Simulation summary

SOGGA11 gives AgAlF₆ (R3̄, #148) (remark: doubtful: a missing or small moment may come from starting with too little spin, or none) a calculated electronic band gap of 0.00 eV.
mBEEF predicts that Zn₂GeSiSb₂As₂ (C2, #5) has an atomic volume of 25.0 Å³/atom.
DFT-PBEsol predicts that CeMg2Si2-type BaPd₂As₂ has an out-of-plane (c-axis) ρλ product of 29.50 10⁻¹⁶ Ω m².
hybrid DFT (HSE06) gives MgCd₃SeTe₃ (Pm, #6) an atomic volume of 33.2 Å³/atom.
mTASK gives Mg4CdZnS6 (P2/m) a calculated electronic band gap of 3.23 eV.
MACE-MPA-0 (machine-learned potential) gives TaNbMoAl (P4mm, #99) a bulk modulus B_0 of 171 GPa.
mBJ predicts that Ca₂LaRuO₆ (P1̄, #2) (remark: not the ground state) has a calculated electronic band gap of 1.75 eV.
DFT (r2SCAN) gives RhSn₂ (I4/mcm, #140) (biaxially strained by +3% in the (110) plane, cell otherwise fixed) an average nearest-neighbor distance of 2.843 Å, a shortest Rh–neighbor distance in the first coordination shell of 2.829 Å and a maximum distance from Rh to its first-shell neighbors of 2.940 Å.
r2SCAN+D3(BJ) predicts that ZrTiTe₄ (P2/m, #10) has an atomic volume of 28.8 Å³/atom.
DFT-PBEsol gives BaSr2W2O9 (R3m) (remark: doubtful) a hole effective mass m_h* harmonically averaged over directions of 1.492 m₀.
M08-HX gives KC₂N₂Br (C2/m, #12) a calculated electronic band gap of 8.43 eV.
hybrid DFT (HSE06) predicts that Sr₃AsBr₃ (Pm3̄m, #221) has a calculated minimum direct band gap of 2.304 eV.
hybrid DFT (HSE06) predicts that Ga₅Al₃As₈ (R3m, #160) has a heat of formation of -0.53 eV per atom.
hybrid DFT (HSE06) predicts that K₂MoOBr₅ (I4mm, #107) has a maximum spin magnetic moment on a single atom of 0.485 μ_B.
DFT-PBEsol predicts that orthorhombic indium monosulfide has a lattice parameter a of 4.376 Å, a unit-cell parameter b of 10.68 Å, a lattice constant c of 3.950 Å, a ρ of 5.283 g/cc, an average nearest-neighbor distance of 2.517 Å and a mean bond length at the S site for 3-fold coordination of 2.555 Å. When it is measured, a = 4.451, b = 10.65, c = 3.946 Å (orthorhombic, single crystal, 275 K, single-crystal X-ray diffraction, on the paper's own axes) and the density is 5.2 g/cm³ (orthorhombic, 298 K).
DFT (r2SCAN) gives CaSiTeO₆ (P6̄c2, #188) a minimum optical phonon frequency ω_min at the Γ point (imaginary modes negative) of 62.83 cm^-1, a mean electronic dielectric constant ε_∞ of 3.196, a zero-frequency electronic refractive index (directional average) of 1.788 and a birefringence n_∥ − n_⊥ relative to the optic axis of -0.148.
r2SCAN-L predicts that rutile ruthenium dioxide (+2% (110) biaxial strain) has a near-Fermi-level density of states (DOS, window half-width ≈ 0.2 eV) of 0.570 states/eV per atom.
hybrid DFT (HSE06) gives Ga₄Al₂PSb₅ (P3m1, #156) an atomic volume of 27.6 Å³/atom.
HSE03 gives Pd₂Tl₃ (P3̄m1, #164) a single-crystal elastic constant C33 of 131.8 GPa, a single-crystal elastic constant C44 of 21.73 GPa, a ν_VRH of 0.357, a longitudinal wave speed c_L in a polycrystal of 2.815 km s⁻¹, a v_t (polycrystal) of 1.329 km s⁻¹ and an elastic-constant Debye temperature T_D of 158.0 K.
HISS gives SrIrF₆ (R3̄, #148) an atomic volume of 19.8 Å³/atom.
DD-r2SCANH predicts that Li2O (Fm-3m) (-1.5% biaxial strain in the (110) plane) has a calculated minimum direct band gap of 9.321 eV.
DFT (r2SCAN) gives TaNb3AsBi3 (Pmm2) (+1.2% uniaxial strain along [010]) a near-Fermi-level density of states (DOS, window half-width ≈ 0.2 eV) of 0.269 states/eV per atom, a total energy per atom referenced to zero strain of 1.045 meV/atom and a uniaxial stress σ (positive in tension) of 1.235 GPa.
AM05 predicts that TaWGeSi₃ (P4mm, #99) (remark: doubtful: it includes the strain energy of another functional's geometry) has a heat of formation of -0.42 eV per atom.
MACE-MPA-0 (machine-learned potential) predicts that RuCu₈ (I4/mmm, #139) has a heat of formation of 0.12 eV per atom.
DFT (LDA) predicts that Ti₂Cr (Cmcm, #63) (uniaxial strain ∥ [010]: +2.4%) has a near-Fermi-level density of states (DOS, window half-width ≈ 0.2 eV) of 1.542 states/eV per atom.
DFT (r2SCAN) predicts that Hg₂Zn₄TeSSe₄ (C2, #5) has a minimum optical phonon frequency ω_min at the Γ point (imaginary modes negative) of 20.60 cm^-1.
SevenNet-0 (machine-learned potential) gives MnPd2 (C2/m) (remark: not the ground state) a minimum optical phonon frequency ω_min at the Γ point (imaginary modes negative) of 66.30 cm^-1.
SevenNet-0 (machine-learned potential) gives In₃NAs₂ (P3m1, #156) (uniaxial strain ∥ [0001]: -1.5%) a total energy per atom referenced to zero strain of 1.168 meV/atom and a uniaxial stress σ (positive in tension) of -1.046 GPa.
r2SCAN+D4 gives CuZnAs (P6₃mc, #186) (+0.8% (112̄0) biaxial strain) a near-Fermi-level density of states (DOS, window half-width ≈ 0.2 eV) of 0.054 states/eV per atom.
DFT-PBEsol gives Ga₂Al₂B₃P₇ (I4̄m2, #119) a v_t (polycrystal) of 4.668 km s⁻¹ and an elastic-constant Debye temperature T_D of 608.8 K.
DFT (r2SCAN) gives alpha-B (R-3m) an atomic volume of 7.2 Å³/atom. In the lab, it shows a volume of 7.32 Å³/atom (diffraction).
hybrid DFT (HSE06) gives InAl₂P₃ (P3m1, #156) (+1% (0001) biaxial strain) a calculated minimum direct band gap of 2.722 eV.